Simulation summary

| Crystal | Space group | Case | Theory | Remark | Result | observed |
|---|---|---|---|---|---|---|
| Gd2CuO4 | I4/mmm | -1% uniaxial strain along [001] | PET-OMat-S (machine-learned potential) | - | volume 12.9 Å³ per atom | unstrained Gd2CuO4 (I4/mmm): volume 12.75 Å³/atom (diffraction) |
| CuIn4 | I4/mmm | +3% uniaxial strain along [100] | DFT-PBE | - | density of states within about 0.2 eV of the Fermi level 0.402 states/eV per atom; energy relative to the unstrained cell 2.358 meV/atom; uniaxial stress, positive in tension 1.171 GPa | - |
| δ-molybdenum mononitride | P63mc, #186 | -1% uniaxial strain parallel to [0001] | DFT-r2SCAN | - | lattice constant a 5.753 Å; lattice constant c 5.585 Å; density 9.123 g/cm³; mean distance to the nearest neighbour 2.138 Å; shortest distance from Mo to its first shell of neighbours 2.127 Å; longest distance from Mo to its first shell of neighbours 2.210 Å | unstrained MoN (hexagonal): density 9.18 g/cm³ (theoretical density); unstrained MoN (hexagonal, P63mc): a = 5.725, c = 5.608 Å (superstructure cell with doubled axes) |
| Al3InN4 | Pm-3m | -2% uniaxial strain along [110] | DFT (LDA) | - | lowest optical phonon at the zone centre (negative if imaginary) 165.9 cm⁻¹ | - |
| In7NP3As3 | Imm2, #44 | - | SevenNet-l3i5+D3(BJ) (machine-learned potential) | - | lowest optical phonon at the zone centre (negative if imaginary) 36.33 cm⁻¹ | - |
| ZrW2Mo | P2/m, #10 | - | DFT-PBE | - | formation energy 0.07 eV per atom | - |
| In3Ga2AlP6 | P3m1, #156 | - | GFN1-xTB (tight binding) | - | elastic constant C44 24.23 GPa; Poisson's ratio (Hill average) 0.310; Vickers hardness (empirical estimate) 4.586 GPa; longitudinal speed of sound in a polycrystal 5.244 km/s; transverse speed of sound in a polycrystal 2.751 km/s; elastic Debye temperature 317.4 K | - |
| AlSb (aluminium antimonide) | F-43m, #216 | - | DFT-r2SCAN | - | volume 29.6 Å³ per atom | volume 28.86 Å³/atom (diffraction) |
| Ta | Im-3m | - | DFT-PBE | - | elastic constant C44 77.42 GPa | C44 82 GPa (single crystal, 300 K) |
| BaSrAl8 | Cmmm, #65 | +0.8% uniaxial strain parallel to [100] | DFT-PBE | - | lowest optical phonon at the zone centre (negative if imaginary) 58.99 cm⁻¹ | - |
| LiRhAl2 | Fm-3m | on the lattice of LiRhGa2 | DFT (LDA) | - | density of states within about 0.2 eV of the Fermi level 0.379 states/eV per atom; mean Fermi velocity 8.012 10⁵ m/s | - |
| Na2CrFeO4 | Imma | - | PBE+U | - | formation energy -2.00 eV per atom | - |
| Ag2Mg2CO | R3m | +0.8% biaxial strain in the (0001) plane | DFT-PBEsol | - | density of states within about 0.2 eV of the Fermi level 0.309 states/eV per atom; energy relative to the unstrained cell 0.727 meV/atom; mean in-plane stress, positive in tension 0.955 GPa | - |
| rock-salt NaCl | Fm-3m | -1% uniaxial strain along [001] | PET-MAD-S 1.6 (machine-learned potential) | - | energy relative to the unstrained cell 0.394 meV/atom; uniaxial stress, positive in tension -0.588 GPa | - |
| MgCdSn2Se4 | Cmmm, #65 | -1.6% uniaxial strain parallel to [001] | PBE+D3(BJ) | - | density of states within about 0.2 eV of the Fermi level 0.146 states/eV per atom | - |
| Sr2Mn2O5 | Pbam, #55 | - | SCAN | not the ground state | magnetic moment 0.89 μB per atom | - |
| MnFeIr3Ni3 | P-4m2, #115 | - | PET-OMat-S (machine-learned potential) | - | elastic constant C44 140.8 GPa; Poisson's ratio (Hill average) 0.224; longitudinal speed of sound in a polycrystal 4.666 km/s; transverse speed of sound in a polycrystal 2.781 km/s; elastic Debye temperature 394.4 K | - |
| Sr2ZrSnO6 | P4/mmm, #123 | - | rigid-ion Morse (force field) | - | elastic constant C44 79.10 GPa | - |
| W2O3S3 | Cmm2, #35 | - | rev-vdW-DF2 | - | formation energy -1.14 eV per atom | - |
| C15 ThRu2 | - | biaxially strained by -1% in the (001) plane | DFT-PBEsol | - | energy relative to the unstrained cell 0.270 meV/atom; mean in-plane stress, positive in tension -0.407 GPa | - |
| MgHgTe2 | Imma, #74 | - | DFT-PBEsol | - | density of states within about 0.4 eV of the Fermi level 0.379 states/eV per atom; energy relative to the P4/mmm order 28.01 meV/atom | - |
| Pb2ZrTiO6 | Amm2 | +2% uniaxial strain along [010] | DFT-PBE | - | volume 14.3 Å³ per atom | - |
| zinc-blende SiGe | F-43m | - | Tersoff (force field) | - | shear modulus (Hill average) 56.96 GPa; Young's modulus (Hill average) 140.1 GPa; energy relative to the P-6m2 structure -0.77 meV/atom; Poisson's ratio (Hill average) 0.230; Vickers hardness (empirical estimate) 8.601 GPa; longitudinal speed of sound in a polycrystal 6.424 km/s | - |
| In2Ga2As3Sb | Pm, #6 | - | PET-MAD-S 1.6 (machine-learned potential) | - | volume 26.9 Å³ per atom | - |